compound  space group  case  method  average volume per atom [Å³/atom]  measured
Y2O3  R-3c  -  r2SCAN meta-GGA  14.6  Y2O3 (Ia-3): volume 14.90 Å³/atom (295 K, diffraction)
HfSe2S  P2_1/m  -  r2SCAN meta-GGA  23.2  -
MnP-type ruthenium monoarsenide  -  -  r2SCAN meta-GGA  15.2  -
Ba3Ti3O8  P-1  -  r²SCAN+U  14.2  -
GdThTe6  Amm2  -  r2SCAN meta-GGA  32.0  -
TlY17Ir6O36  P1  non-spin-polarized  r²SCANh  13.7  -
stannite copper zinc tin selenide  -  -  r2SCAN meta-GGA  23.1  volume 22.93 Å³/atom (diffraction)
PtSb7Te16F48  P1  -  r²SCAN+rVV10  17.9  -
CsYZnTe3  Cmcm  -  HSE06+D3  33.6  volume 35.46 Å³/atom (153 K, diffraction)
Ag2CrO2  P-3m1  -  r2SCAN meta-GGA  13.0  -
CaPd2As  Pnma  -  DFT (PBEsol)  18.0  -
Ca2AgInTe4  I-42m  -  r²SCAN+rVV10  38.5  -
TlO(CH4N2)(CH4PO3N2)(CH5PO3N2)2(OH)2  P1  -  r²SCAN+rVV10  8.9  -
ZnScGaO4  P2_1/m  -  r2SCAN meta-GGA  11.4  -
La2ReO5  I4/m  -  HSE06 hybrid DFT  15.0  -
Tc3Ni  Pm-3m  -  r2SCAN meta-GGA  13.2  -
TiTaN2  P4/mmm  -  r²SCAN+rVV10  10.0  -
Y2ScS3  P-3m1  -  r2SCAN meta-GGA  19.9  -
Sr2Sc2(B2O5)(BO3)2  P-1  -  r2SCAN meta-GGA  11.6  volume 11.60 Å³/atom (diffraction)
ordered Sr0.5Ca0.5NiZn  Pmc2_1  -  r2SCAN meta-GGA  19.4  -
cobalt cyanamide  P6_3/mmc  -  r2SCAN meta-GGA  10.2  volume 10.49 Å³/atom (293 K, diffraction)
BaMnB2O5  P2_1/c  -  r²SCAN+U  13.0  -
LiCu3Si  Cmcm  -  r2SCAN meta-GGA  11.5  -
Hg3In2Se6  C2  -  HSEsol  28.0  -
Y3As2Te  I4/mmm  -  r2SCAN meta-GGA  26.2  -
Mg4NiO4(OH)2  P-3m1  -  r²SCAN+U+rVV10  8.7  -
Mg2BiN  Cmcm  -  r2SCAN meta-GGA  18.9  -
fluorite-type dysprosium dihydride  -  -  r2SCAN meta-GGA  11.6  volume 11.72 Å³/atom (diffraction)
Sc3SeS2  Immm  -  r2SCAN meta-GGA  18.6  -
Sn5W8O22  P6_3/m  -  r²SCAN+U  13.8  -
Rb2Pb2Te3  I2_13  -  r²SCAN+rVV10  38.4  -
Ga2GeTe  P-4m2  -  r²SCAN+rVV10  26.1  -